DFT results

compound, space group, case, theory, remark, result, expt.
Zr2CN, P4/mmm, +1.2% biaxial strain in the (001) plane, PBE, -, volume per atom 13 Å³ per atom, -
trigonal WMoS3Se, #156, uniaxial strain ε = +3% along [1-100], rev-vdW-DF2, doubtful, electron effective mass m* 0.64 m₀, -
wurtzite CdTe, P63mc, started as Cmc21, HSE06, -, calculated E_gap 1.4 eV, "CdTe (P63mc): band gap 1.47 eV (film, UV-Vis absorption)"
Sr3Ti2SnO9, P4/mmm, -, PBE, doubtful, directional harmonic mean hole mass ⟨1/mh*⟩⁻¹ 1.189 m₀, -
Fe2S3O12, R-3, +2% biaxial strain in the (0001) plane, PBEsol, -, max. atomic spin moment ms 4.048 Bohr magnetons; E_strain 1.552 meV atom⁻¹; avg. in-plane stress (+ = tension) 1.202 GPa, "Fe2S3O12 (monoclinic, P21/c): ordered moment 4.52 μB (for Fe, 4.2 K, both Fe sites constrained equal, powder neutron diffraction)"
AgInAsCl, P3m1, -2% biaxial strain in the (0001) plane, r²SCAN+rVV10, -, volume per atom 27 Å³ per atom, -
orthorhombic In2B2P3As, #25, -, PBEsol, -, DOS within ~0.2 eV of EF 0.085 states/eV per atom, -
RuCuAl4, P4/mmm, -, PBEsol, -, mass density 4.590 g/cc; average nearest-neighbor distance 2.521 angstrom; length of lattice vector a 4.273 angstrom; cell parameter along the c axis 5.401 angstrom; average distance from the Ru site to its 10 nearest neighbors 2.554 angstrom, -